Simulation summary

At the GGA-PBE level, a (101) slab of PdPt (t_film ≈ 11 Å, surface ∥ parent {111}_cubic, outermost Pd → Ni) shows a net magnetic moment μ of 0.43 μ_B/atom.
At the GGA-PBE level, CoFe (010) (P21/m) (12.0 Å thick film) shows a net magnetic moment μ of 2.27 μ_B/atom.
According to GGA-PBE, a (100) slab of CrO2 (~9 Å thick, outermost O replaced by Se) has a net magnetic moment μ of 0.69 μ_B/atom.
At the GGA-PBEsol level, MnZnO2 (11-20) (P-6m2) (5.3 Å thick film) (remark: not the ground state) shows a net magnetic moment μ of 1.21 μ_B/atom.
According to GGA-PBE, an isolated sheet of HfZrV2S8 has a net magnetic moment μ of 0.17 μ_B/atom.
According to r2SCAN+rVV10, Rh2CoNiTi2Al2 (Cmmm) (remark: doubtful) has a net magnetic moment μ of 0.19 μ_B/atom.
At the GGA-PBE level, Fe3Co2Ni (P4/mmm) shows a net magnetic moment μ of 2.09 μ_B/atom.
At the GGA-PBEsol level, FeO (P42/mmc) (remark: not the ground state) shows a net magnetic moment μ of 1.02 μ_B/atom.
According to GGA-PBEsol, FeCoNi (100) (I4mm) (6.1 Å thick film) has a net magnetic moment μ of 1.72 μ_B/atom.
According to GGA-PBEsol, the (11-20) surface of FeCo5 (P-6m2) (3.7 Å film) has a net magnetic moment μ of 1.99 μ_B/atom.
According to GGA-PBE, PdNi (11-20) (R-3m) (8.0 Å thick film) has a net magnetic moment μ of 0.55 μ_B/atom.
According to HSE, TiAlO3 (R3c) has a net magnetic moment μ of 0.20 μ_B/atom.
According to GGA-PBEsol, VFe (Pm-3m) has a net magnetic moment μ of 0.38 μ_B/atom. In the lab, VFe (Pm-3m) shows a saturation moment per atom of 0.49 μB (CuZn type, 0 K, ordered state).
According to GGA-PBEsol, a (001) slab of WMo2Si6 (approximately 10 Å in thickness, {100}-oriented in the parent tetragonal frame, titanium in place of the outermost molybdenum) has a net magnetic moment μ of 0.05 μ_B/atom.
At the GGA-PBEsol level, MoCoSi (110) (F-43m) (3.9 Å thick film) shows a net magnetic moment μ of 0.07 μ_B/atom.
At the DFT-LDA level, FeCu3 (110) (P4/mmm) (5.4 Å thick film) shows a net magnetic moment μ of 0.70 μ_B/atom.
At the DFT-LDA level, hcp Ni (0001) (22.1 Å thick film) shows a net magnetic moment μ of 0.60 μ_B/atom.
At the GGA-PBE level, olivine LiMnAsO4 (remark: not the ground state) shows a net magnetic moment μ of 0.71 μ_B/atom.
According to GGA-PBEsol, L12 MnNi3 (111) (Pm-3m) (4.0 Å thick film) has a net magnetic moment μ of 1.41 μ_B/atom.
At the WC level, MnBi (10-10) (P63/mmc) (14.9 Å thick film) shows a net magnetic moment μ of 1.79 μ_B/atom.
At the GGA-PBEsol level, Fe3Co (Cmmm) shows a net magnetic moment μ of 2.29 μ_B/atom. Experimentally, Fe3Co (phase not stated) has a saturation moment per atom of 2.5 μB (approximate peak value of Fe-Co alloys near this composition).
According to GGA-PBE, CrFe (Pm-3m) has a net magnetic moment μ of 0.95 μ_B/atom. In the lab, Fe0.5Cr0.5 (alloy, Im-3m) shows a saturation moment per atom of 0.93 μB (saturation magnetisation at 0 K).
At the PW91 level, an isolated sheet of 1T-FeCl2 (3L) shows a net magnetic moment μ of 1.33 μ_B/atom.
According to GGA-PBEsol, a (10-10) slab of TiCrSb2 (~14 Å thick, outermost Sb replaced by Bi) has a net magnetic moment μ of 0.62 μ_B/atom.
According to r2SCAN+D3(BJ)-ATM, MoRu (110) (Pm-3m) (6.6 Å thick film) (remark: doubtful) has a net magnetic moment μ of 0.31 μ_B/atom.
According to GGA-PBE, Mn2NiAg (P4/mmm) has a net magnetic moment μ of 2.11 μ_B/atom.
At the GGA-PBEsol level, CoPt (Pmma) shows a net magnetic moment μ of 1.16 μ_B/atom. Experiment gives CoPt (CuAu type, P4/mmm) a saturation moment per atom of 1 μB (0 K, ordered state).
According to r2SCAN+D3(BJ)-ATM, TiVO4 (100) (Cmmm) (12.8 Å thick film) has a net magnetic moment μ of 0.17 μ_B/atom.
According to GGA-PBE, B2 MnRh (110) (12.7 Å thick film) has a net magnetic moment μ of 2.06 μ_B/atom.
At the r²SCAN level, CsTlAgTiF6 (F-43m) shows a net magnetic moment μ of 0.10 μ_B/atom.
At the r²SCAN level, CrNb2CN2 (010) (Imm2) (4.3 Å thick film) shows a net magnetic moment μ of 0.46 μ_B/atom.
At the GGA-PBE level, the (100) surface of VCoCu (I4mm) (6.0 Å film) shows a net magnetic moment μ of 0.36 μ_B/atom.